Simulation summary

Within vdW-DF-cx, Mn₇SiO₁₂ (I4₁/acd, #142) is found to have a volume of 10 Å³/atom. Experiment gives it a volume of 10.38 Å³/atom (diffraction).